{"formula": "MoPt5", "sg": "P-62m", "xc": "PET-OMAD-S (machine-learned potential)", "stiffness matrix element C44 [GPa]": 59.35, "ν (Hill average)": 0.370, "isotropic aggregate VP [km/s]": 4.372, "transverse wave speed cT in a polycrystalline solid [km/s]": 1.987, "Debye temperature from elastic constants [K]": 270.9}
{"formula": "CsRbLiInH6", "sg": "P3m1", "case": "+1.6% biaxial strain in the (0001) plane", "xc": "DFT-PBEsol", "lowest zone-centre optic mode frequency (negative when imaginary) [1/cm]": 42.39, "average ε∞": 3.705, "mean long-wavelength refractive index": 1.925, "birefringence Δn (ne − no)": 0.077}
{"formula": "FePd", "sg": "I41/amd", "case": "+1% biaxial strain in the (001) plane, other dimensions held", "xc": "DFT-PBEsol", "lowest zone-centre optic mode frequency (negative when imaginary) [1/cm]": 159.8}
{"formula": "RbNbTe3", "sg": "Cmc2_1", "xc": "PET-OMat-S (machine-learned potential)", "remark": "without LO-TO splitting", "maximum zone-center phonon frequency (no LO-TO splitting) [1/cm]": 233}
{"formula": "Ta9Sn2Pb", "sg": "C2/m", "case": "-2.4% biaxial strain in the (100) plane", "xc": "DFT-PBEsol", "a [Å]": 10.01, "b-axis lattice constant [Å]": 6.052, "lattice parameter c [Å]": 7.232, "density [g/cm³]": 15.80, "mean distance to the closest neighbouring atom [Å]": 2.867, "smallest first-neighbour distance of lead [Å]": 2.924}
{"formula": "Ir2CoGa", "sg": "P4/mmm", "xc": "DFT-HSE06", "remark": "not the ground state; doubtful", "V/N [A^3/atom]": 13.5}
{"formula": "GeBi2Se4", "sg": "R-3m", "case": "at 1.5 GPa", "xc": "rVV10", "V/N [A^3/atom]": 27.3}
{"formula": "CrB-type NbB", "xc": "vdW-DF3-opt2", "V/N [A^3/atom]": 11.4, "experimental value": "volume 11.39 Å³/atom (diffraction)"}
{"formula": "YRhZn", "sg": "Cmcm", "xc": "PET-OMAD-S (machine-learned potential)", "remark": "without LO-TO splitting", "maximum zone-center phonon frequency (no LO-TO splitting) [1/cm]": 214}
{"formula": "Hf4AgN2S", "sg": "P-6m2", "xc": "PET-OMat-S (machine-learned potential)", "V/N [A^3/atom]": 15.3}
{"formula": "CsTlBr2", "sg": "R-3m", "xc": "DFT-r2SCAN", "remark": "doubtful", "mh* (harmonic average over directions) [m_e]": 1.543}
{"formula": "epsilon-Ti2N", "sg": "P42/mnm", "case": "+0.75% uniaxial strain along [110]", "xc": "DFT-PBEsol", "V/N [A^3/atom]": 12.1, "experimental value": "unstrained Ti2N (P42/mnm): volume 12.37 Å³/atom (diffraction)"}
{"formula": "LaRhGa5", "sg": "P4/mmm", "xc": "WC", "density of electronic states g(E) within roughly 0.2 eV on either side of the Fermi level [states/eV per atom]": 0.318}
{"formula": "InAl6N7", "sg": "R3m", "xc": "PET-OMat-S+D3(BJ) (machine-learned potential)", "K0 [GPa]": 185}
{"formula": "VB2", "sg": "R-3m", "case": "+1.6% uniaxial strain along [0001], other dimensions held", "xc": "SevenNet-0 (machine-learned potential)", "remark": "without LO-TO splitting", "maximum zone-center phonon frequency (no LO-TO splitting) [1/cm]": 957}
{"formula": "chalcopyrite ZnGeSb2", "sg": "I-42d", "case": "+1.5% biaxial strain in the (001) plane", "xc": "DFT-r2SCAN", "a [Å]": 6.210, "lattice parameter c [Å]": 12.00, "density [g/cm³]": 5.477, "mean distance to the closest neighbouring atom [Å]": 2.654, "smallest first-neighbour distance of germanium [Å]": 2.670, "distance from germanium to the furthest atom in its first coordination sphere [Å]": 2.670}
{"formula": "MgAl2B6", "sg": "P6/mmm", "xc": "PET-OMat-S (machine-learned potential)", "formation energy [eV/atom]": -0.09}
{"formula": "YCoGa5", "sg": "P4/mmm", "xc": "DFT (LDA)", "density of electronic states g(E) within roughly 0.2 eV on either side of the Fermi level [states/eV per atom]": 0.265}
{"formula": "RbMoSO6", "sg": "P312", "xc": "PBEsol+U", "magnetic moment per atom [μB per atom]": 0.11}
{"formula": "CaLa2YRu", "sg": "P4/mmm", "xc": "DFT-r2SCAN", "density [g/cm³]": 4.830, "mean distance to the closest neighbouring atom [Å]": 3.023, "a [Å]": 5.576, "lattice parameter c [Å]": 5.616, "mean Ca-site bond distance (CN = 12) [Å]": 3.952}
{"formula": "TiNiGe", "sg": "P-6m2", "case": "on the lattice of TiIrGe", "xc": "r2SCAN+rVV10", "density of electronic states g(E) within roughly 0.2 eV on either side of the Fermi level [states/eV per atom]": 0.597, "mean carrier speed at the Fermi energy [10⁵ m/s]": 2.750}
{"formula": "W4Ru3", "sg": "R3m", "xc": "DFT-HSE06", "formation energy [eV/atom]": 0.17}
{"formula": "CaIn2As2", "sg": "R-3m", "xc": "DFT-r2SCAN", "shear modulus (VRH average) [GPa]": 33.44, "VRH Young's modulus [GPa]": 82.85, "stiffness matrix element C11 [GPa]": 104.5, "stiffness matrix element C12 [GPa]": 25.28, "stiffness matrix element C13 [GPa]": 29.68}
{"formula": "Cd3AsClI2", "sg": "Pm", "case": "on the lattice of Cd3SbClI2", "xc": "MACE-MPA-0 (machine-learned potential)", "lowest zone-centre optic mode frequency (negative when imaginary) [1/cm]": -30.05}